First-principles data

Within r²SCAN, FeCrTeO6 [P-421m] is found to have an average volume per atom of 11 Å³ per atom.
Within AMSET without the carriers' screening of phonons (r²SCAN's bands fitted to HSE06's, with spin-orbit coupling), BeAl2S4 [I-42m] is found to have a μ_p at 600 K from AMSET of 2 cm²/Vs, a peak thermoelectric power factor (PF) for holes calculated with AMSET at 600 K of 9.2 μW/(cm K²), a S (AMSET, p = 10¹⁹ cm⁻³, T = 600 K) of 607 uV/K, a p-type zT_max at 600 K for an assumed κ_lat of 0.45, an AMSET hole mobility along the second-best axis at 600 K of 2 cm²/Vs and an inverse hole lifetime due to polar phonons in the impurity-free crystal at 600 K of 304.9 per ps.
SrAgTeF [P4/nmm] was studied in r²SCAN+rVV10, where its average volume per atom equals 22 Å³ per atom.
BaP4Te2 [Pnma] was studied in strained cells' levels (r²SCAN, without spin-orbit coupling), where its deformation potential constant E_1 for electrons equals 2.1 eV.
GeAs4Te7 [P-3m1] was studied in r²SCAN+D4, where its K_0 equals 35 GPa.
Within r²SCAN+rVV10, LaAs2 (lanthanum diarsenide) [P2_1/c] is found to have a density of 6.37 g/cm3, a ΔE vs. competing phases of -30 meV/atom and a crystal binding energy relative to isolated atoms of 4.70 eV atom⁻¹. Experiment gives LaAs2 (high-temperature LaAs2 type (above 750 C), C2/c) a density of 6.389 g/cm³ (B2/b setting, gamma = 135.16 deg, X-ray diffraction).
Within r²SCAN+rVV10, Dy2(CN2)3 [C2/m] (remark: 4f moments left out) is found to have a total magnetic moment per atom of 0.0 Bohr magnetons per atom.
Within Boltzmann equation in r²SCAN+rVV10, with Cd's mass set to 65.4, Mg2HgCdSe4 [I-42m] (temperature: 300, grain: 50, mass of: Cd, mass: 65.4) is found to have a relative coherence contribution to the lattice thermal conductivity at 300 K (BTE, r2SCAN, one element's mass changed) of 5.79 %, a four-phonon scattering fraction for heat-carrying modes at 300 K from the Boltzmann transport equation with r2SCAN and an altered atomic mass for one element of 27.3 %, a mean free path Λ_50 at which the normalized cumulative κ_lat reaches 0.5 (r²SCAN BTE, one element's mass modified, T = 300 K) of 19.0 nm, a κ_ph,a (300 K, r2SCAN BTE, modified mass for one atomic species) of 2.14 W/m-K, a κ_L along b at 300 K (r2SCAN, phonon BTE, modified mass for one element) of 2.14 W/m-K and a κ_L along c at 300 K (r2SCAN BTE, mass of one atomic species changed) of 1.45 W/m-K.
Mg8V5O16 [P1] was studied in r²SCAN+U, where its shear modulus equals 87 GPa and its modulus of elasticity equals 221 GPa.
Ba7As3 [P6_3mc] was studied in r²SCAN, where its ΔH_f equals -1.0 eV atom⁻¹.
CaZnGe [P6_3/mmc] was studied in r²SCAN, where its phonon-limited resistivity at 300 K along the most conductive direction (r2SCAN) equals 53.77 μΩ-cm.
the (20-1) Cu10In7 surface [C2/m] was studied in r²SCAN, where its surface energy equals 1.1 J m⁻².
MgHgZn2Se4 [I-42m] was studied in AMSET without the carriers' screening of phonons (r²SCAN's bands fitted to HSE06's, with spin-orbit coupling), where its POP share of the total electron scattering rate at 900 K (pure crystal) equals 96 %, its AMSET n-type PF_best/PF_worst at 900 K and the optimal doping for the best axis equals 1.1, its (S²σ)_max along the best-performing axis (n-type, T = 900 K, AMSET) equals 4.0 μW/(cm K²), its electron conductivity σ_n at 900 K (10¹⁹ electrons/cm³, AMSET) equals 83 S/cm and its AMSET carrier mobility at an n-type doping level of 10¹⁹ cm⁻³ and T = 900 K equals 52 cm²/Vs.
ZnZrCl6 [P-31c] was studied in r²SCAN+rVV10, where its shear modulus equals 10 GPa and its modulus of elasticity equals 24 GPa.
Ag2CdSnTe3S [Cm] was studied in r²SCAN+rVV10, where its shear modulus equals 13 GPa and its modulus of elasticity equals 35 GPa.
Within optB86b-vdW, In3Te4 [R-3m] is found to have an average volume per atom of 31 Å³ per atom.
NaPrPb [P63/mmc] was studied in r²SCAN, where its shear modulus equals 23 GPa and its modulus of elasticity equals 58 GPa.
Cu3AsTe4 [I-42m] was studied in r²SCAN+rVV10, where its shear modulus equals 22 GPa and its modulus of elasticity equals 59 GPa.
Within r²SCAN+rVV10, with independent particles, GaSnBi [I4mm] is found to have a film extinction coefficient at 193 nm of 2.09, a film refractive index at 193 nm of 0.31 and a film thickness required to reach an optical density of 3 at 193 nm of 57 nm.
Within r²SCAN, ZnMoN2 [P6_3mc] (gap: own, wavelength: 589, thickness: 500) is found to have a calculated optical absorption edge minus bandgap of 1.49 eV, a calculated Kane parameter E_p for the transition across the lowest direct bandgap of 0.16 eV, a RI at 589 nm of 4.04 and an optical anisotropy Δn (589 nm) of 0.676.
Na2Ti6O13 [C2/m] was studied in r²SCAN, where its average volume per atom equals 12 Å³ per atom. In the lab, it shows a volume of 12.20 Å³/atom (diffraction).
the (10-12) Zr6Ti12O surface [R-3m] was studied in r²SCAN, where its surface energy equals 2.0 J m⁻².
Within r²SCAN, the (201) VMo5B4 surface [P4/m] is found to have a surface energy of 2.9 J m⁻².
Within r²SCAN+rVV10, the (10-1) Bi2ScS4Br surface [P2_1/m] is found to have a surface energy of 0.2 J m⁻².